Simulation summary

formula & symmetry & case & theory & result & experimental value \\
\hline
Bi3AsO7 & P-1 & +1% biaxial strain in the (001) plane, other dimensions held & DFT (PBE) & computed E$_{g}$^dir 2.190 eV & - \\
demicheleite-(Cl) (BiSCl) & - & ε_[001] = +3%, uniaxial & HSE06@PBE & computed E$_{g}$^dir 2.598 eV & unstrained BiSCl (Pnma): band gap 1.9 eV (powder) \\
RbNaH$_{2}$O$_{2}$ & Pm & -3% axial strain along [001] at fixed cross-section & DFT (PBEsol) & computed E$_{g}$^dir 2.599 eV & - \\
ordered GaSe$_{0.5}$S$_{0.5}$ & P$\bar{3}$m1 & - & PBE+D3(BJ) & computed E$_{g}$^dir 1.207 eV & - \\
LiAlO2 & P41212 & +0.8% biaxial strain in the (001) plane & DFT (PBEsol) & computed E$_{g}$^dir 4.573 eV & - \\
MgCr$_{2}$O$_{4}$ & I4$_{1}$/amd & - & HSE06 hybrid DFT & computed E$_{g}$^dir 4.459 eV; maximum spin magnetic moment on a single atom 2.861 μB & ordered moment 1.63 μB (for Cr, neutron powder diffraction); MgCr2O4 (Fd-3m): band gap 3.47 eV (nanostructure, UV-vis absorbance) \\
ordered CdS$_{0.8}$Se$_{0.2}$ & R3m & pressurized to 6 GPa & vdW-DF-C09 & computed E$_{g}$^dir 1.003 eV & - \\
ordered LiCl$_{0.5}$Br$_{0.5}$ & R$\bar{3}$m & - & GW (G0W0@PBE) & computed E$_{g}$^dir 7.363 eV & - \\
MgSc2GeO6 & P21/c & at 5 GPa & r2SCAN meta-GGA & computed E$_{g}$^dir 5.143 eV & - \\
WO$_{3}$ & Pm$\bar{3}$m & ε_[001] = +2%, uniaxial & DFT (PBE) & computed E$_{g}$^dir 1.493 eV & unstrained WO3 (P21/c): smallest direct gap 3.5 eV (direct optical gap, photoelectrochemical) \\
Zn$_{3}$S$_{2}$Se & P3m1 & - & DFT-LDA & computed E$_{g}$^dir 1.327 eV & - \\
ordered In$_{0.75}$Al$_{0.25}$P & Amm2 & ε_[010] = -2%, uniaxial & HSE06@PBE & computed E$_{g}$^dir 1.667 eV & In0.75Al0.25P (alloy, P63mc): band gap 2.05 eV (nanostructure, 300 K, cathodoluminescence) \\